Computed values

PET-OMat-S (machine-learned potential) gives Fe2CoPdB2 in Pma2 a V/N of 9.7 Å3/atom.

PBEsol gives Ge<sub>3</sub>C in P-4m2, No. 115 an electronic density of states near the Fermi level (within about 0.2 eV) of 0.124 states/eV per atom.

PBE gives TiSiC2 in P3m1 a calculated band gap E<sub>g</sub> of 1.14 eV.

PBEsol predicts that B2 AgMg (pressure: 12 GPa) has a V/N of 15.6 Å3/atom. Experimentally, AgMg (Pm-3m) at ambient pressure has a volume of 18.00 Å³/atom (diffraction).